{"formula": "NiPt", "sg": "R-3m", "case": "(10-10) surface, 4.6 Å film", "xc": "DFT-PBEsol", "density of states within about 0.2 eV of the Fermi level [states/eV per atom]": 1.796, "spin polarisation near the Fermi level [%]": -56.06, "largest spin moment on one atom [μB]": 0.886}
{"formula": "L10 PtFe", "xc": "WC", "density of states within about 0.2 eV of the Fermi level [states/eV per atom]": 0.628, "mean Fermi velocity [10⁵ m/s]": 5.319, "spin polarisation near the Fermi level [%]": -39.79, "largest spin moment on one atom [μB]": 2.892, "experiment": "ordered moment = 2.8 μB (for Fe, by neutron diffraction, on a bulk sample)"}